MACE-MPA-0 (machine-learned potential) gives YHfRu2 (No. 123) (-1.2% isotropic strain within the (001) plane) a V/N of 18 Å^3/atom. DFT-PBE gives Er2Cr3Ge (No. 40) a V/N of 18 Å^3/atom. CHGNet 0.3.0 (machine-learned potential) gives InGa2AlP4 (Pm) a V/N of 22 Å^3/atom. DFT-PBEsol predicts that B2 AgSc has a V/N of 19 Å^3/atom. Experimentally, it has a volume of 19.86 Å³/atom (diffraction).